DFT results

compound  space group  system  theory  result  measured
SrCu₂GeS₄  No. 121  same cell size and shape as CaCu₂GeS₄  RS-DDH  calculated direct band gap 2.634 eV; median optical transition energy 6.541 eV  -
Cd₅SeTe₄  No. 82  [110]–[001] shear strain: +2.25%  PBE0@PBE  calculated direct band gap 1.895 eV  unstrained Cd5SeTe4 (alloy, F-43m): band gap = 1.43 eV (photoluminescence)
Ag₂YGaGeO₆  No. 5  -  hybrid DFT (HSE06)  calculated direct band gap 2.866 eV; median optical transition energy 9.328 eV  -
Cs₃Cl₂Br  No. 187  -0.8% [0001] uniaxial strain  GW (G0W0 from PBE)  calculated direct band gap 6.927 eV  -
C₈H₁₀N₂O₆  No. 1  at p = 4.5 GPa  HSE06+D3  calculated direct band gap 3.743 eV  -
CsLiZnS₂  No. 119  -  SCAN+rVV10  calculated direct band gap 3.217 eV  -
HfRuBr6  P-31m  -  hybrid DFT (HSE06)  calculated direct band gap 2.792 eV  -
ScSiIO6  P312  -  M05  calculated direct band gap 3.747 eV; median optical transition energy 7.363 eV  -
K2Ag2TiSe4  C222  -  hybrid DFT (HSE06)  calculated direct band gap 2.476 eV; median optical transition energy 5.872 eV  -
Pb₂CaB₆O₁₂  No. 148  ε_biax = -2.25% in the (0001) plane  DFT (LDA)  calculated direct band gap 4.142 eV  -
Bi₂OS₂  No. 129  ε_biax = -2.25% in the (001) plane  DFT (LDA)  calculated direct band gap 0.912 eV  unstrained Bi2OS2 (tetragonal layered, CeOBiS2 type, P4/nmm): band gap = 0.99 eV (powder, diffuse reflectance)
InAl4BP6  Cm  -  DFT (r2SCAN)  calculated direct band gap 1.064 eV  -
Ba₂LaSbO₆  No. 225  -  hybrid DFT (HSE06)  calculated direct band gap 5.901 eV  -
Mg4S2SeTe  P3m1  -  GW (G0W0 from PBE)  calculated direct band gap 2.786 eV  -
CaSO₄  No. 88  same cell size and shape as CaSeO₄  GW (G0W0 from PBE)  calculated direct band gap 8.531 eV  -
Tl₂RbAsF₆  No. 225  same cell size and shape as Cs₂RbAsF₆  evGW@r2SCAN  calculated direct band gap 5.537 eV; median optical transition energy 10.98 eV  -
Cu2ZnGeTe4  Ama2  +1.5% uniaxial strain along [010]  hybrid DFT (HSE06)  calculated direct band gap 0.340 eV  -
Al₅PAs₃Sb  No. 44  same cell size and shape as Ga₅PAs₃Sb  HSE12s+SOC  calculated direct band gap 1.563 eV; mh* (harmonic average over directions) 0.286 m_e  -
K2TeAt6  I4/m  -  DD-RSH-CAM  calculated direct band gap 2.191 eV  -
Zr₂N₂Te  No. 71  +3% (001) biaxial strain, out-of-plane dimension fixed  r2SCANh  calculated direct band gap 1.199 eV; median optical transition energy 4.706 eV  -
Ga₅As₂Sb₃  No. 119  -  r2SCANh  calculated direct band gap 0.804 eV  -
Pb₃CdSe₄  No. 38  at p = 1 GPa  hybrid DFT (HSE06)  calculated direct band gap 1.123 eV; median optical transition energy 3.311 eV  -
Hf₃Si₃N₈  No. 5  -  revPBE0  calculated direct band gap 3.720 eV  -
AlB₂N₃  No. 8  at p = 3 GPa  HSE06@PBE  calculated direct band gap 4.355 eV  -